Simulation summary

crystal; space group; system; measured; theory; remark; atomic volume [Å^3/atom]
SrH4O2Br2; C2/m; -; -; HSEsol; -; 21
BiLa6PSe4; C2/m; -; -; HSE06; -; 29
In2Ge2O7; C2/m; under 12 GPa pressure; In2Ge2O7 (C2/m) at ambient pressure: volume 12.73 Å³/atom (300 K, diffraction); MACE-MPA-0 (machine-learned potential); -; 12
Sr2STe; R3m; -; -; AM05; -; 32
H3SBr; R3m; -1.5% uniaxial strain parallel to [1-100]; -; BEEF-vdW; doubtful: it relaxed to a cell whose proportions differ from the given one's by over 8%; 18
trigonal Se; P3121; +1.5% biaxial strain in the (0001) plane; unstrained Se (P3121): volume 26.10 Å³/atom (diffraction); LDA; doubtful: it relaxed to a cell whose proportions differ from the given one's by over 8%; 23
Cu4ZrHf; F-43m; -; -; TM; -; 14
CaGeIn4O8; R3m; -; -; LDA; -; 14